First-principles data

## Tl2SnSeTe (P21/m, No. 11)
optB88-vdW results
remark: doubtful: it includes the strain energy of another functional's geometry
formation energy: -0.35 eV/atom

## Sn2SeSO10 (C2, No. 5), pressurized to 6 GPa
hybrid DFT (HSE06) results
theoretical band gap E_g: 4.60 eV

## CePt4In (F-43m, No. 216), (001) in-plane biaxial strain of -2%
DFT (PBEsol) results
E_strained − E_unstrained: 11.91 meV atom⁻¹
average in-plane stress (σ_xx + σ_yy)/2 (tensile > 0): -5.419 GPa

## InSe (C2/m), -2% uniaxial strain along [100]
HISS results
theoretical band gap E_g: 2.05 eV
experimental value: unstrained InSe (phase not stated): band gap = 1.26 eV (direct)

## Ta3NbFe4Co4Ga4 (P-43m, No. 215), (111) in-plane biaxial strain of -1.5%
PBEsol+DMFT results
maximum PM-phase persistent d-shell moment: 0.552 Bohr magnetons
largest instantaneous d-shell moment m_inst: 1.733 Bohr magnetons
mass enhancement m*/m: 1.790

## Ti6CuGa2 (P-62m, No. 189)
DFT (r2SCAN) results
crystallographic density D_x: 5.629 g cm⁻³
mean NN distance: 2.622 angstrom
unit cell dimension a: 7.292 angstrom
unit-cell edge length c: 3.140 angstrom
Cu-site bond length averaged over the 6 nearest neighbours: 2.494 angstrom

## TeO3 (tellurium trioxide) (Ama2, No. 40)
r2SCAN+rVV10 results
theoretical band gap E_g: 1.48 eV
experimental value: TeO3 (R-3c): optical gap = 3.1 eV (at an unstated temperature, by diffuse reflectance)

## Zr2HgGa (P4/mmm, No. 123), with the lattice vectors of Zr2HgAl
DFT (r2SCAN) results
mean NN distance: 2.963 angstrom
Ga-site bond length averaged over the 12 nearest neighbours: 2.973 angstrom